Calculated properties

B2PAs (space group No. 115), at 8 GPa; SOGGA11 (remark: without LO-TO splitting); ω_max(Γ): 789 1/cm
MgLaZn2Cd (space group I-4m2), on the lattice of MgLaZn2In; LDA; density of electronic states g(E) within roughly 0.2 eV on either side of the Fermi level: 0.841 states/eV per atom
InCu2Ta (space group No. 225); MACE-MPA-0 (machine-learned potential); bulk modulus: 162 GPa
AgAuCaBa (space group No. 216); PBEsol; lowest q = 0 optical phonon frequency ν_opt (minus sign if imaginary): 44.19 1/cm; electron-phonon coupling constant λ: 0.550; electronic mean free path ℓ at room temperature: 4.807 nm
NiGaP (space group F-43m); RPA@r2SCAN; formation enthalpy: -0.27 eV per atom
RhAuO2 (space group No. 194); RPA@r2SCAN; formation enthalpy: -0.60 eV per atom
wurtzite BeO (space group No. 186), uniaxial [1-100] strain of +1.2%; PBEsol; mean atomic volume: 6.9 Å^3/atom [experiment: unstrained BeO (P63mc): volume = 6.90 Å³/atom (diffraction)]
ZnPd2Ba (space group No. 166); optB88-vdW; formation enthalpy: -0.59 eV per atom
Li2AuSi (space group F-43m); optB88-vdW; mean atomic volume: 14.1 Å^3/atom
PbSn3Se2S2 (space group Cmmm); SOGGA11 (remark: doubtful: the cell and its end members may not have kept one structure); energy relative to the composition-weighted average of PbSn3Se4 and PbSn3S4 in their Cmmm forms: 20.50 meV per atom
Zn2CdMgSe4 (space group No. 38); PBEsol (remark: without LO-TO splitting); ω_max(Γ): 297 1/cm
Zr3C2N (space group No. 164); MACE-MPA-0 (machine-learned potential); bulk modulus: 264 GPa
Al2IrRhBa (space group No. 119), constrained to the BaRhIrSn2 lattice; r2SCAN; average nearest-neighbour interatomic distance: 2.704 angstrom; average distance from the Al site to its 4 nearest neighbors: 2.444 angstrom
MgSr5Se6 (space group No. 12); r2SCAN; mass per unit volume: 4.442 g cm⁻³; average nearest-neighbour interatomic distance: 2.989 angstrom; a-axis length: 7.542 angstrom; b: 13.07 angstrom; length of lattice vector c: 7.535 angstrom; interaxial angle β in the conventional cell: 109.5 °
HfSrO3 (space group No. 63), +3% biaxial strain in (010), no Poisson relaxation; r2SCAN; static ε_r: 78.3 [experiment: unstrained HfSrO3 (Pnma): static permittivity = 28 (single crystal)]
WSrCa2O6 (space group No. 12); SCAN+rVV10; mean atomic volume: 14.0 Å^3/atom
Mo2W3C5 (space group No. 187); r2SCAN; a-axis length: 2.912 angstrom; length of lattice vector c: 14.15 angstrom; mass per unit volume: 12.84 g cm⁻³; average nearest-neighbour interatomic distance: 2.197 angstrom
half-Heusler MgPtSb (space group F-43m); r2SCAN-L; formation enthalpy: -0.70 eV per atom
SnZnTi2 (space group No. 123); HSE06; mean atomic volume: 17.1 Å^3/atom
WMo3O12 (space group No. 1), biaxially strained by +3% in the (001) plane; AM05; calculated VBM–CBM gap: 1.52 eV
Ag3SbO4 (space group No. 218), uniaxial [110] strain of -2%; HSE06; ΔE vs. the undeformed cell: 0.450 meV per atom; uniaxial stress σ (positive in tension): -0.544 GPa
BaCaNb2B8 (space group Immm); optB88-vdW (remark: doubtful: it includes the strain energy of another functional's geometry); formation enthalpy: -0.46 eV per atom
OsRb2O2F4 (space group No. 12), shear strain of +1.5% between the [010] and [100] directions; PBEsol (remark: doubtful); mean high-frequency relative permittivity: 2.675; directionally averaged long-wavelength refractive index: 1.635
WNb2Mo3 (space group P4/mmm); r2SCAN; phonon-limited in-plane resistivity ρ_ab at room temperature: 4.587 micro-ohm cm; phonon-limited electrical resistivity ρ_c at room temperature: 5.860 micro-ohm cm; electron-phonon coupling constant λ: 0.258; electronic mean free path ℓ at room temperature: 17.36 nm
HgBeGeS4 (space group No. 82); HSE06; formation enthalpy: -0.56 eV per atom
V4Hf2CN5 (space group No. 156); r2SCAN; mean atomic volume: 9.7 Å^3/atom
PdMnHf2 (space group No. 225); LDA (remark: without LO-TO splitting); ω_max(Γ): 192 1/cm
LuY2La3Se3S3 (space group No. 8); PET-MAD-S 1.6 (machine-learned potential); transverse elastic wave velocity in the polycrystal: 2.436 km/s; θ_D from elastic constants: 278.9 K
AlZnSm2 (space group No. 123), constrained to the Sm2ZnIn lattice; LDA; density of electronic states g(E) within roughly 0.2 eV on either side of the Fermi level: 5.992 states/eV per atom; ⟨v_F⟩: 0.550 10⁵ m/s; degree of spin polarisation around E_F: 89.27 %; maximum local spin moment: 5.661 Bohr magnetons
Sn2Ca3SrO8 (space group No. 6); PBEsol; CBM effective mass: 0.37 m0
Ca3GeF2 (space group No. 63); PBE0; θ_D from elastic constants: 358.8 K
Fe2Co (space group I4/mmm), at 8 GPa; MACE-MPA-0 (machine-learned potential); mean atomic volume: 11.3 Å^3/atom